Calculated properties

K2Sn2Se5 (C2/c), at 1.5 GPa | r2SCAN | calculated smallest direct gap: 1.416 eV
AlB2-type TiB2 (P6/mmm) | LAK | volume: 9 Å³/atom [experiment: volume 8.55 Å³/atom (diffraction)]
NbSi₂C₃ (I4̄m2) | r2SCAN | lattice constant a: 3.166 Å | lattice constant c: 13.96 Å | density: 4.393 g/cm³ | mean distance to the nearest neighbour: 1.934 Å
LaScAl₂O₆ (R32) | LDA (remark: without LO-TO splitting) | highest zone-center phonon: 783 cm-1
CoPt₂NiAl₄ (Pm) | PBEsol | volume: 13 Å³/atom
aluminum antimonide (Pmmn) | LDA | density of states within about 0.4 eV of the Fermi level: 0.465 states/eV per atom
B₃V₃N₈ (Pm) | PET-OMat-S+D3(BJ) (machine-learned potential) | lowest optical phonon at the zone centre (negative if imaginary): -100.0 cm⁻¹
GdLiAl₃ (I4mm) | PW91 | largest spin moment on one atom: 7.001 μB